Calculated properties

[HSE06+D3(BJ)-ATM] GaN (gallium nitride): computed band gap = 2.92 eV; vs experiment: band gap = 3.4 eV (hexagonal)
[GGA-PBEsol] F5Li4Na (space group I4/mmm, #139): mean electron effective mass = 0.83 m_e
[LDA] LiAg2 (space group P2/m), +1.5% uniaxial strain along [010]: volume = 15.0 Å³/atom
[rVV10] Ge2Au2Te5 (space group P-3m1) (remark: doubtful): density of states within about 0.2 eV of the Fermi level = 0.433 states/eV per atom
[LDA+U] MgO2Pb (space group P4mm, #99): mean electron effective mass = 0.56 m_e
[r²SCAN] LiO4PV (space group Cmcm, #63): largest spin moment on one atom = 2.630 μB
[RPBE] BiPd (space group P63/mmc, #194): density of states within about 0.2 eV of the Fermi level = 0.472 states/eV per atom, mean Fermi velocity = 8.636 10⁵ m/s
[GGA-PBE] AgAl (space group P-6m2, #187): volume = 16.9 Å³/atom; vs experiment: AgAl (R-3m): volume = 17.18 Å³/atom (diffraction)
[LDA] CuS (copper(II) sulfide) (space group P42/mmc, #131), under uniaxial strain of +0.5% in the [110] direction: density of states within about 0.2 eV of the Fermi level = 0.359 states/eV per atom, mean Fermi velocity = 6.700 10⁵ m/s, energy relative to the unstrained cell = -0.043 meV/atom, uniaxial stress, positive in tension = -0.144 GPa
[WC] HfZrSe4 (space group P-4m2): volume = 23.4 Å³/atom
[GGA-PBE] CdF2H2Zn (space group Cmmm, #65), at 5 GPa: computed band gap = 0.70 eV
[PBE+D3(BJ)] S5Se3Sn4 (space group Cm, #8), [010] axis strained by +3%, remaining dimensions unchanged: computed smallest direct gap = 0.736 eV; vs experiment: unstrained SnS1.25Se0.75 (alloy, P-3m1): optical gap = 1.71 eV (300 K, piezoreflectance)
[GGA-PBE] hexagonal molybdenum phosphide, shear strain of +3.38% between the [1-100] and [11-20] directions (remark: without LO-TO splitting): highest zone-center phonon frequency = 400 cm-1; vs experiment: unstrained MoP (P-6m2): highest zone-centre phonon = 409 cm⁻¹ (single crystal, Raman at room temperature)
[GGA-PBEsol] CoMnSeTe (space group P3m1, #156), under uniaxial strain of +1.5% in the [0001] direction: density of states within about 0.2 eV of the Fermi level = 0.806 states/eV per atom, mean Fermi velocity = 3.085 10⁵ m/s, spin polarisation near the Fermi level = -5.98 %, largest spin moment on one atom = 3.330 μB, energy relative to the unstrained cell = 0.734 meV/atom, uniaxial stress, positive in tension = 1.027 GPa
[PBEsol+U] EuMn2Sb2 (space group P3m1), at 6 GPa: net magnetic moment = 1.41 μB/atom
[LDA] D019 SnV3, at 2 GPa: volume = 14.5 Å³/atom; vs experiment: SnV3 (P63/mmc) at ambient pressure: volume = 15.99 Å³/atom (diffraction)